DFT results

formula	symmetry	system	method	result	lab value
In3GaAs4	P3m1	-	HSE06 hybrid DFT	computed max. energy gap near EF 0.355 eV; computed energy gap between occupied and unoccupied states 0.355 eV	In3GaAs4 (alloy, F-43m): band gap 0.57 eV (13 K, photoluminescence)
Cu5AuSn2	Amm2	As substituting for Sn (As_{Sn}) (site 2 of 2), 25% As-doped	GGA-PBEsol	density of states within about 0.4 eV of the Fermi energy 0.284 states/eV per atom	-